Computed values

| Crystal | Space group | Case | measured | Theory | Average volume per atom [Å^3/atom] |
|---|---|---|---|---|---|
| Zn4PtSr | #187 | - | - | TM | 18 |
| NbGeC2 | #156 | (0001)-plane biaxial strain: -2% | - | r2SCAN | 13 |
| thiourea (CH4N2S) phase VI | - | 3 GPa | - | PET-OMat-S+D3(BJ) (machine-learned potential) | 9 |
| Cd2ZnCo2La4 | #6 | (001)-plane biaxial strain: +1.5% | - | MACE-MPA-0 (machine-learned potential) | 26 |
| SrSb4O6Br2 | #139 | (001)-plane biaxial strain: -0.75% | - | r2SCAN+D3(BJ) | 18 |
| high-temperature cubic SnNi3 | - | - | volume 13.37 Å³/atom (diffraction) | r2SCAN | 13 |
| CaSrTe4 | #125 | uniaxially strained by -0.8% along [110] | - | PET-OMat-S (machine-learned potential) | 33 |
| PdScLiGe | #215 | - | - | PET-MAD-S 1.6 (machine-learned potential) | 16 |
| Mo3WTa | #8 | (001)-plane biaxial strain: -2.4% | - | MACE-MPA-0 (machine-learned potential) | 16 |
| GaS | #166 | 2 GPa | GaS (P63/mmc) at ambient pressure: volume 21.57 Å³/atom (diffraction) | HSE06+D3 | 21 |
| Al7GaN2As6 | #6 | - | - | PBEsol | 19 |
| Fe5Hf4Sc | #123 | - | - | PBEsol | 15 |